Computed values

| compound | symmetry | case | theory | remark | result | expt. |
|---|---|---|---|---|---|---|
| spinel-type AlFe2O4(100) surface | - | - | r2SCAN meta-GGA | on (100), next to Fe and O | E_a(H2* dissociation, r2SCAN) 0.45 eV; dissociative adsorption barrier of gas-phase H2 (r2SCAN) 0.28 eV; dissociative chemisorption energy of H2 with fragments on neighbouring sites at the r²SCAN level 0.20 eV; E_TS(H2 dissociation, r²SCAN) 0.28 eV | - |
| LaSiZn3 | I4mm | - | GGA-PBEsol | - | net magnetic moment μ 0.00 μ_B/atom | - |
| Zn3Mo2O9 | P21/m | - | r2SCAN+rVV10 | - | formation energy from the elements -1.93 eV per atom | - |
| beta-gallium(III) nitride | - | Ni at an interstitial site | the study of a defect (r2SCAN, against HSE06's band edges) | - | E_form (mid-gap Fermi level, growth conditions favoring the defect) 4.95 eV; ΔE_f of the interstitial (E_F at mid-gap, μ of the pure element) 4.28 eV | - |
| Cd5SeTe4 | P3m1 | - | evGW0 | - | calculated energy gap 1.41 eV | Cd5SeTe4 (alloy, F-43m): band gap = 1.43 eV (photoluminescence) |
| MnO8W2Y | Pc | - | r2SCAN+U | - | modulus of rigidity 48 GPa; Young's modulus E 129 GPa | - |
| LaNiSi2 | Cmcm | - | r2SCAN meta-GGA | - | surface energy of the most stable facet and termination 1.23 J/m2 | - |
| Cu2HfSe3 | C2/m | - | HSE06 with spin-orbit coupling | - | calculated energy gap 1.14 eV | - |
| orthorhombic Ge5Y3(021) surface | - | - | r2SCAN meta-GGA | - | surface energy 0.93 J/m2 | - |
| KNaO | P4/nmm | - | TDDFT on the F centre (PBE0, in an embedded cluster) | - | TDDFT mean energy of the F-centre absorption band 3.42 eV; TDDFT transition energy of the lowest F-center sub-band 3.34 eV; F-center band splitting (TDDFT) 0.12 eV | - |
| Bi4Rh3IrS4 | R3 | - | r2SCAN meta-GGA | - | net magnetic moment μ 0.00 μ_B/atom | - |
| double perovskite LaMgNaO6W | C2/m | - | HSE06 hybrid DFT | - | calculated energy gap 4.62 eV | - |
| UNi2Si3 | I4/mmm | - | r2SCAN meta-GGA | - | formation energy from the elements -0.56 eV per atom | - |
| Cu3AsTe4 | I-42m | - | r2SCAN+rVV10 | - | bulk elastic modulus 60 GPa | - |
| MgZnO2 | P3m1 | start: r²SCAN | G0W0@r2SCAN | - | G0W0-corrected r2SCAN minimum direct band gap 4.28 eV; smallest vertical gap minus band gap by single-shot GW on r2SCAN orbitals 0.00 eV | MgZnO2 (alloy, P63mc): band gap = 4.5 eV (film) |
| GaN2Ti4 | Cmcm | dilute solid solution of iridium | r2SCAN meta-GGA | - | heat of solution of iridium on the gallium sublattice -1.01 eV; Ga-site substitutional solution enthalpy of Ir at solute saturation 0.43 eV; volume change per Ir atom substituting for Ga 0.7 Å^3 | - |
| Cu4LiTm(110) surface | F-43m | - | r2SCAN meta-GGA | - | r²SCAN adsorption energy E_ads of molecularly adsorbed H2O -1.00 eV | - |
| TiMn6Ge6 | P6/mmm | - | r2SCAN meta-GGA | - | bulk elastic modulus 142 GPa | - |
| 1T-TiS2 | P-3m1 | - | r2SCAN+rVV10 | - | energy per unit area required to peel a layer from the bulk 21.3 meV/Å^2 | - |
| ScTeSe4 | C2/m | (100) surface | r2SCAN+rVV10 | - | surface energy 0.17 J/m2 | - |
| CuSnZr(010) surface | Pnma | - | r2SCAN+rVV10 | - | work function Φ 4.30 eV | - |
| HfPdTe2 | P21/c | - | r2SCAN+rVV10 | - | bulk elastic modulus 31 GPa | - |
| Al2Ge3La2 | C2/m | - | r2SCAN+rVV10 | - | crystallographic density D_x 5.52 g/cm³; decomposition energy (negative if stable) 21 meV per atom; cohesive energy (E_coh) 4.71 eV per atom; N(E_F) 0.49 per eV per atom | - |
| Al15O32VZn8 | R-3m | - | r2SCANh | - | crystallographic density D_x 4.69 g/cm³; decomposition energy (negative if stable) 4 meV per atom | - |
| Ag2Er6In | Immm | - | r2SCAN meta-GGA | - | formation energy from the elements -0.28 eV per atom | - |
| B2 HfCo | Pm-3m | - | r2SCAN meta-GGA | - | cell volume per atom 15.9 Å^3/atom | volume = 15.84 Å³/atom (diffraction) |
| C2Hf3N | P-3m1 | - | r2SCAN meta-GGA | - | formation energy from the elements -1.42 eV per atom | - |
| B6Ba3F2O11 | P21 | - | r2SCAN+rVV10 | - | cell volume per atom 11.9 Å^3/atom | volume = 12.03 Å³/atom (293 K, diffraction) |
| La3Ni6Zn5 | Immm | - | r2SCAN+rVV10 | - | modulus of rigidity 27 GPa; Young's modulus E 75 GPa | - |
| TiTa3Si2 | Fmm2 | - | r2SCAN meta-GGA | - | bulk elastic modulus 209 GPa | - |
| Ni5Sc | F-43m | - | r2SCAN meta-GGA | - | cell volume per atom 12.2 Å^3/atom | Ni5Sc (P6/mmm): volume = 12.34 Å³/atom (diffraction) |
| Al5NdNi2 | Immm | - | r2SCAN meta-GGA | - | bulk elastic modulus 106 GPa | - |